Calculated properties

Calculations on the (111) facet of Nb2Ru6B (niobium ruthenium boride) (Fm-3m) (9.1 Å film) with HSE12 yield an electron work function of 4.66 eV. Calculations on Sr2CaP4 (strontium calcium phosphide) (Fdd2) with GW (G0W0 from PBEsol) yield a computed smallest direct gap of 1.643 eV. Calculations on a neutral Sr vacancy defect (Vac(Sr)) (9-fold site) in Ge2SbSr5 (Fmmm) (32-atom cell) with rev-vdW-DF2 yield a DOS near E_F (about ±0.4 eV) of 0.412 states/eV per atom. Calculations on Ir-site Pd (Pd(Ir)) (site 1 of 3) in Sr2MgIr4Sb3 (strontium magnesium iridium antimonide) (C222) (1 in 12) with LDA (remark: doubtful: it includes the strain energy of another functional's geometry) yield a substitutional energy of -0.53 eV. With HSE06+D3, we obtain for Sb2Te3 (P-3m1) a V/N of 33.0 A^3/atom. Experimentally, Sb2Te3 (R-3m) has a volume of 31.97 Å³/atom (302 K, diffraction). Calculations on Se-site Sn (Sn(Se)) (site 1 of 3) in Cu2MgSe4Si (Pmn21) (6.25% Sn) with r2SCAN yield a computed widest gap in the density of states around E_F of 0.425 eV and a computed ε(lowest unoccupied) − ε(highest occupied) of 0.425 eV. With PBEsol, we obtain for the (001) facet of In2BiTe (indium bismuth telluride) (Cmcm) (6.1 Å film) an electron work function of 4.53 eV. With HSE06, we obtain for Cl-site S (S(Cl)) (site 1 of 2) in BrCl3Rb4 (I4/mmm) (1 in 15) (remark: doubtful) a largest on-site spin moment of 0.870 μB. With N12, we obtain for the (100) surface of SrAu2Al2 (P4/nmm) (6.7 Å film) an electron work function of 3.24 eV. Calculations on V4AgTe8 (F-43m) with r2SCAN yield a length of lattice vector a of 11.15 Å, a volumetric mass density of 6.392 g cm⁻³, a mean nearest-neighbor separation of 2.686 Å and a shortest interatomic contact of 2.677 Å. Calculations on Rh-site Ru (Ru(Rh)) in I3RhTe6 (R-3c) (1 in 4) with r2SCAN+rVV10 yield a substitutional energy of 1.24 eV. With HSE06, we obtain for Mg-site In (In(Mg)) (site 3 of 3) in Mg3Cd2Zn3S8 (magnesium cadmium zinc sulfide) (Pm) (1 in 6) (remark: doubtful) a computed widest gap in the density of states around E_F of 2.049 eV, a total spin moment m_s of the cell of 0.500 μB and a largest on-site spin moment of 0.134 μB. With PET-MAD-S 1.6 (machine-learned potential), we obtain for MgCd2Zn2S5 (magnesium cadmium zinc sulfide) (Cm) (remark: without LO-TO splitting) a highest phonon wavenumber at q = 0 (without LO–TO splitting) of 368 cm-1. With WC, we obtain for a neutral Au vacancy defect (Vac(Au)) in Hf-Au-Al compound HfAuAl (P-6m2) (36-atom cell) (remark: doubtful) a DOS near E_F (about ±0.4 eV) of 0.547 states/eV per atom. With r2SCAN, we obtain for the (100) facet of Ir-Co compound IrCo4 (I4/m) (8.4 Å film) an electron work function of 4.38 eV. Calculations on the Mn-Fe-Pt-Ni compound Mn2Fe3Pt2Ni3 (P4mm) with MACE-MPA-0 (machine-learned potential) (remark: not the ground state) yield a bulk modulus B_0 of 169 GPa. Calculations on a neutral O vacancy defect (Vac(O)) (3-fold site) in AgN2NaO4 (Fdd2) (32-atom cell) with mBEEF yield a computed ε(lowest unoccupied) − ε(highest occupied) of 0.936 eV. With HSE06, we obtain for the Mo-Ga compound Mo3Ga4 (Immm) a computed energy band gap of 0.00 eV. Calculations on a neutral Pt vacancy defect (Vac(Pt)) (site 3 of 4) in Sc-Fe-Pt compound ScFe2Pt9 (P4/mmm) (24-atom cell, from the pure elements) with MS1 (remark: not the ground state; doubtful: it includes the strain energy of another functional's geometry) yield an energy of formation of 2.10 eV. With HISS, we obtain for the (110) facet of V-Mo-Au compound V2MoAu (P4/mmm) (4.4 Å film) (remark: doubtful: it includes the strain energy of another functional's geometry) a surface energy of 1.89 J m-2. With PBEsol, we obtain for the (100) surface of Nb2W2Mo3 (C2/m) (9.9 Å film) an electron work function of 4.00 eV. With HSE06, we obtain for CsO8P2Ta (C2/m) (remark: doubtful) a directional harmonic mean hole mass ⟨1/m_h*⟩⁻¹ of 3.950 mₑ. Calculations on Cd-site Bi (Bi(Cd)) in K2CaCdSb2 (potassium calcium cadmium antimonide) (P-4m2) (1 in 4) with r2SCAN (remark: doubtful: the moment doesn't fit the electron count, so bands are partly filled on this k-mesh) yield a total spin moment m_s of the cell of 0.704 μB and a largest on-site spin moment of 0.227 μB. Calculations on a neutral C interstitial in AgCu6In (P-6m2) (24-atom cell) with HISS yield a DOS near E_F (about ±0.4 eV) of 0.194 states/eV per atom.